Calculated properties

PtPdNi₂Si₃Ge (Pm) / r²SCAN / mean atomic volume 13.8 Å^3/atom
alpha-Ga₄GeO₈ (C2/m), neutral vacancy on the O sublattice (V_O) (next to 1 Ga and 2 Ge), 26-atom cell, from the pure elements / PBE+D3 (remark: doubtful: it includes the strain energy of another functional's geometry) / E_f 3.93 eV
PbSnI6 (R3) / PET-OMAD-S+D3(BJ) (machine-learned potential) / G_Hill 7.12 GPa / modulus of elasticity (Hill average) 18.70 GPa / C11 24.11 GPa / C12 9.08 GPa / C13 13.64 GPa / C33 33.30 GPa
ordered Ga₀.₂Al₀.₈Sb (Imm2), (100) slab, 8.7 Å film / GGA-PBE / theoretical band gap 0.72 eV; vs measured: Ga0.2Al0.8Sb (alloy, F-43m): band gap = 1.49 eV (300 K, cast ingot, p-type 8.6e17 to 2.8e18 cm-3, optical)
AgInSe2 (P4/nmm) / MACE-MPA-0 (machine-learned potential) / heat of formation -0.31 eV atom⁻¹; vs measured: AgInSe2 (I-42d): formation enthalpy = -241.8 kJ/mol
Cd₅S₃SeTe (R3m), (112̄0) slab, 8.5 Å film / GGA-PBEsol / theoretical band gap 1.37 eV
ordered Hf₀.₅Zr₀.₅O₂ (Pmmn), (100) slab, 3.6 Å film / GGA-PBEsol / surface formation energy 0.99 J/m^2
In₂Ga₂SSe₃ (Cm), sheet, 2 layers / PBE+rVV10L (remark: doubtful) / IP 5.95 eV
ordered Zr₀.₅Ti₀.₅Si₂ (F222), (110) slab, 6.4 Å film / LDA / electron work function 4.22 eV
MnSbS₃ (R3̄), neutral vacancy on the S sublattice (V_S), 30-atom cell / r2SCAN+rVV10 / total spin moment ms of the cell 0.000 μ_B / largest single-site spin moment (m_max) 3.469 μ_B
rock salt potassium fluoride / GGA-PBEsol / mean atomic volume 18.6 Å^3/atom; vs measured: volume = 19.11 Å³/atom (diffraction)
Zr₄H₇O (P4̄3m), Nb on the Zr site (Nb_Zr), 1 in 8 / GGA-PBE / unit cell dimension a 4.842 Å / ⟨dNN⟩ (dopant site, 8-fold coordination) 2.035 Å / relative variation of the volume per atom -1.702 %
GaB₃N₃As (Cm), sheet, 1 layer / PBE+D3(BJ) / theoretical Eg^dir 0.733 eV
xenotime yttrium(III) phosphate, (110) slab, 7.3 Å film / LDA / theoretical band gap 4.63 eV; vs measured: bulk YPO4 (I41/amd): optical gap = 8.55 eV (powder, 7 K, exciton peak in VUV luminescence excitation spectrum)
Ti₂Sn₂S₇Se (Cm) / PBE+D3(BJ) / average layer-to-layer distance 5.601 Å
B2 CoFe (Pm3̄m), (110) slab, 4.0 Å film / GGA-PBEsol / surface formation energy 2.57 J/m^2